First-principles data

AlN (F-43m)
functional: r²SCAN+D3
TO phonon at Γ: 673 cm⁻¹
observed: zone-centre TO phonon = 655 cm⁻¹ (zincblende)

EuTiO3 (Pm-3m)
functional: PBE+D3
remark: in its own antiferromagnetic order
net magnetic moment: 0.00 μB per atom
observed: EuTiO3 (I4/mcm): saturation moment per atom = 1.386 μB (powder, in a saturating field, 1.3 K, saturation magnetisation above 1.4 T)

AlB2-type VB2 (P6/mmm)
functional: r²SCAN-L
net magnetic moment: 0.00 μB per atom

Cl5Hg7InS6 (P-1)
functional: BEEF-vdW
formation energy: -0.43 eV per atom

chalcopyrite zinc germanium arsenide (I-42d)
functional: PBE0
lattice constant a: 5.696 Å
lattice constant c: 11.196 Å
observed: a = 5.672, c = 11.153 Å (chalcopyrite, 298 K)

PtTe (R-3m)
functional: PBE+D3
longitudinal speed of sound: 3.17 km/s
transverse speed of sound: 1.60 km/s
Debye temperature: 184 K

B27 iron monoboride
functional: PBE0
volume: 8.8 Å³ per atom
observed: volume = 8.23 Å³/atom (300 K, diffraction)

galena (lead sulfide)
functional: vdW-DF-cx
isotropic shear modulus: 32.7 GPa
isotropic Young's modulus: 83.1 GPa
isotropic Poisson's ratio: 0.271
elastic constant C11: 152 GPa
elastic constant C12: 14.6 GPa
elastic constant C13: 14.6 GPa
observed: shear modulus = 33 GPa (cubic, polycrystal, 293 K), Young's modulus = 70.2 GPa (300 K, from measured sound speeds, ultrasonic pulse-echo), Poisson's ratio = 0.28 (300 K, ultrasonic pulse-echo), C11 = 124 GPa (300 K), C12 = 29.8 GPa (cubic)

tungsten
functional: PBE
elastic constant C33: 520 GPa
elastic constant C44: 143 GPa
elastic constant C66: 143 GPa
observed: C44 = 160.8 GPa (295 K, ultrasonic interferometry)

wurtzite-stannite CdGeLi2S4
functional: vdW-DF3-opt2
formation energy: -0.90 eV per atom

SbO2 (Pna21)
functional: BLYP
formation energy: -1.26 eV per atom
observed: formation enthalpy = -214 kcal/mol for Sb2O4, or -1.55 eV/atom (orthorhombic, 298 K)

Eu3In2P4 (Pnnm)
functional: HSE06+D3
volume: 24.4 Å³ per atom
observed: volume = 25.59 Å³/atom (90 K, diffraction)

CdSb-type zinc monoantimonide
functional: OFR2
longitudinal speed of sound: 3.98 km/s
transverse speed of sound: 2.31 km/s
Debye temperature: 264 K
observed: longitudinal speed of sound = 3.912 km/s (300 K, Hill average of the ultrasonic elastic constants of Balazyuk et al.), transverse speed of sound = 2.25 km/s (at room temperature, from ultrasonic elastic constants), Debye temperature = 225 K (orthorhombic, 80 K)

rutile MnF2 (P42/mnm)
functional: r²SCANh
formation energy: -3.03 eV per atom
observed: formation enthalpy = -803 kJ/mol (298 K)

rock-salt europium sulfide
functional: revPBE+D3
lattice constant a: 5.747 Å
observed: a = 5.968 Å

half-Heusler HfPdSn (F-43m)
functional: SCAN
volume: 20.6 Å³ per atom
observed: volume = 20.83 Å³/atom (diffraction)

cubic mercuric fluoride
functional: r²SCAN+D4
calculated band gap: 1.50 eV

alpha′-gallium(III) sulfide (Cc)
functional: r2SCAN
remark: the highest polar mode's
TO phonon at Γ: 405 cm⁻¹
observed: Ga2S3 (γ, F-43m): zone-centre TO phonon = 9.45 THz (298 K, infrared reflectivity)

SnNb2O6 (C2/c)
functional: rev-vdW-DF2
formation energy: -2.54 eV per atom

cerium tritelluride (Cmcm)
functional: r2SCAN
spin moment of Ce: 0.95 μB

manganese tetraboride (P2_1/c)
functional: RPBE
elastic constant C33: 514 GPa
elastic constant C44: 229 GPa
elastic constant C66: 223 GPa

α-molybdenum trioxide (Pnma)
functional: optB86b-vdW
lattice constant a: 14.132 Å
lattice constant b: 3.699 Å
lattice constant c: 3.909 Å
observed: a = 13.855, b = 3.699, c = 3.962 Å (diffraction, on the paper's own axes)

osmium sesquisilicide (Pbcn)
functional: HSEsol
formation energy: -0.60 eV per atom
observed: formation enthalpy = -49.5 kcal/mol (298 K)

carbon (Fd-3m)
functional: rev-vdW-DF2
volume: 5.7 Å³ per atom
observed: volume = 5.67 Å³/atom (323 K, diffraction)

MAX-phase chromium aluminum carbide
functional: r2SCAN
lattice constant a: 2.852 Å
lattice constant c: 12.795 Å
observed: a = 2.86, c = 12.82 Å (H phase)

Y2Fe14B (P42/mnm)
functional: PBE
volume: 13.3 Å³ per atom
observed: volume = 13.54 Å³/atom (diffraction)

α-strontium phosphate (R-3m)
functional: rev-vdW-DF2
elastic constant C33: 199 GPa
elastic constant C44: 46.4 GPa
elastic constant C66: 46.1 GPa

Pb2Pd (I4/mcm)
functional: BEEF-vdW
lattice constant a: 7.113 Å
lattice constant c: 6.011 Å
observed: a = 6.849, c = 5.833 Å (CuAl2 type, X-ray diffraction)

orthorhombic silver sulfate (Fddd)
functional: PBEsol
lattice constant a: 5.464 Å
lattice constant b: 11.350 Å
lattice constant c: 12.232 Å
observed: a = 5.796, b = 10.224, c = 12.667 Å (diffraction, on the paper's own axes)

cubic sodium chlorate
functional: optB88-vdW
elastic constant C33: 61.4 GPa
elastic constant C44: 13.5 GPa
elastic constant C66: 13.5 GPa
observed: C44 = 11.73 GPa (single crystal, 299 K)

brucite magnesium hydroxide
functional: r²SCAN+rVV10, harmonic
remark: without LO-TO splitting
highest zone-center phonon frequency: 3824 cm⁻¹
observed: highest zone-centre phonon = 3698 cm⁻¹ (brucite, powder, FTIR)

CaSnSiO5 (C2/c)
functional: r2SCAN
formation energy: -2.75 eV per atom